Task: estimate the PBEsol result for NaYIn2I6 (#146).
Answer: volume 41 Å3/atom

Q: What does HSE06 give for Al2ZnSnN4 (#6)?
A: The me* is 0.22 m0.

Q: What does PBEsol give for FeMn5 (#123) (remark: doubtful)?
A: The minimum optical phonon frequency ω_min at the Γ point (imaginary modes negative) is 131.3 cm^-1.

Q: What does PBEsol+SOC give for FeIr3 (#221) (uniaxial strain ε = +0.8% along [001])?
A: The electronic density of states near the Fermi level (within about 0.4 eV) is 1.094 states/eV per atom, the highest spin magnetic moment among all atomic sites is 2.240 μ_B and the largest absolute orbital contribution to an atom's magnetic moment is 0.105 μ_B.

Task: estimate the MACE-MPA-0 (machine-learned potential) result for MoCoPt2 (#123) (remark: without LO-TO splitting).
Answer: ω_max(Γ) 189 cm^-1

Task: estimate the PET-OMat-S (machine-learned potential) result for AlW4 (#87).
Answer: enthalpy of formation 0.0 eV atom⁻¹

Q: What does LDA give for K2CuAuF6 (#139)?
A: The electronic density of states near the Fermi level (within about 0.2 eV) is 0.211 states/eV per atom.

Task: estimate the r2SCAN+SOC result for Ir4Mg3Si (I4/mmm).
Answer: computed bandgap 0.0 eV

Q: What does PET-OMAD-S (machine-learned potential) give for CaMgGa4 (#191)?
A: The C44 is 30.39 GPa, the VRH Poisson's ratio is 0.272, the longitudinal wave velocity of the polycrystalline aggregate is 4.081 km/s, the polycrystalline transverse sound velocity is 2.284 km/s and the Debye temperature ΘD from the average sound velocity is 282.0 K.

Q: What does HSE06 give for Fe6Ga2N (P4/mmm) (+1.6% biaxial strain in the (001) plane)?
A: The computed bandgap is 0.0 eV.

Task: estimate the LDA result for GeBiTe3 (P21/m).
Answer: electronic density of states near the Fermi level (within about 0.2 eV) 0.527 states/eV per atom

Q: What does LDA give for AuCuFe2O4 (#187)?
A: The electronic density of states near the Fermi level (within about 0.2 eV) is 1.187 states/eV per atom, the DOS spin polarization near EF is -19.78 % and the highest spin magnetic moment among all atomic sites is 3.117 μ_B.

Q: What does HSE06 give for NiPdIn2 (#25) ((001) biaxial strain, ε = +0.5%)?
A: The volume is 16 Å3/atom.

Q: What does PBEsol give for FePt2Ga (#139) (+2% [001] uniaxial strain, lateral dimensions fixed)?
A: The electronic density of states near the Fermi level (within about 0.2 eV) is 0.782 states/eV per atom, the average band velocity magnitude at EF is 3.117 10⁵ m/s, the DOS spin polarization near EF is -66.56 %, the highest spin magnetic moment among all atomic sites is 2.931 μ_B, the magnetocrystalline anisotropy per atom (positive favours an easy axis over an easy plane) is -0.616 meV/atom and the Ku is -6.946 MJ/m³.

Task: estimate the mBEEF result for Sn7S6Se (R-3) (+2.25% biaxial strain in the (11-20) plane).
Answer: volume 26 Å3/atom

Task: estimate the MS-B86bl result for Lu3As2Se (#164) (cell parameters taken from Sc3As2Se).
Answer: electronic density of states near the Fermi level (within about 0.2 eV) 0.212 states/eV per atom

Task: estimate the r2SCAN+rVV10 result for ordered Mg0.5Zn0.5SnSb2 (#82).
Answer: volume 33 Å3/atom

Q: What does PBEsol give for Ag6ZnGa (P-6m2)?
A: The electronic density of states near the Fermi level (within about 0.2 eV) is 0.311 states/eV per atom.

Q: What does r2SCAN give for VNi5 (#65)?
A: The a-axis lattice constant is 3.503 Å, the lattice parameter b is 10.41 Å, the unit-cell parameter c is 3.533 Å, the density is 8.881 g cm⁻³ and the mean NN distance is 2.448 Å.

Q: What does r2SCAN give for Ta2AuNiCu2In2 (#115)?
A: The density is 12.73 g cm⁻³, the mean NN distance is 2.705 Å, the a-axis lattice constant is 4.397 Å, the unit-cell parameter c is 6.573 Å and the Ta-site bond length averaged over the 14 nearest neighbours is 2.928 Å.

Q: What does HSE06 give for RhCu2Al4 (#65)?
A: The electronic density of states near the Fermi level (within about 0.2 eV) is 0.187 states/eV per atom.

Q: What does SCAN give for Pt3Te2 (#155)?
A: The electronic density of states near the Fermi level (within about 0.2 eV) is 0.292 states/eV per atom.

Task: estimate the WC result for BaWO4 (#141).
Answer: computed bandgap 4.6 eV

Q: What does HSE06 give for Rb3NbO8 (#121)?
A: The B0 is 29 GPa.

Task: estimate the PBEsol result for cubic perovskite PbSnO3 (#221).
Answer: enthalpy of formation -1.5 eV atom⁻¹

Task: estimate the r2SCAN result for ZrHfGaC (#156) (cell parameters taken from ZrNbGaC).
Answer: mean NN distance 2.401 Å and Hf-site bond length averaged over the 3 nearest neighbours 2.226 Å

Task: estimate the PET-OMat-S (machine-learned potential) result for Co6BPb2 (#189).
Answer: enthalpy of formation 0.3 eV atom⁻¹

Task: estimate the optB86b-vdW result for Pt2CoPdNi4Si4 (#38) ((001) biaxial strain, ε = +1%).
Answer: electronic density of states near the Fermi level (within about 0.4 eV) 0.383 states/eV per atom

Task: estimate the LDA result for Co2PtGa3 (#123) (cell parameters taken from Ru2PtGa3).
Answer: electronic density of states near the Fermi level (within about 0.2 eV) 0.572 states/eV per atom, DOS spin polarization near EF 18.26 % and highest spin magnetic moment among all atomic sites 0.578 μ_B

Task: estimate the PET-OMat-S (machine-learned potential) result for WMoP2As2 (Cm).
Answer: minimum optical phonon frequency ω_min at the Γ point (imaginary modes negative) 137.3 cm^-1

Q: What does PET-OMat-S (machine-learned potential) give for Hf2Ir2Co2InGa (P-4m2) (+1% biaxial strain in the (001) plane)?
A: The volume is 16 Å3/atom.

Task: estimate the GW (G0W0 from r2SCAN) result for BiSbSe2Te (P3m1).
Answer: computed smallest valence-to-conduction band gap at the same k-point 0.873 eV
Measurements on BiSbSe2Te (tetradymite solid solution, R-3m) find a band gap of 0.3 eV (77 K, scanning tunneling spectroscopy).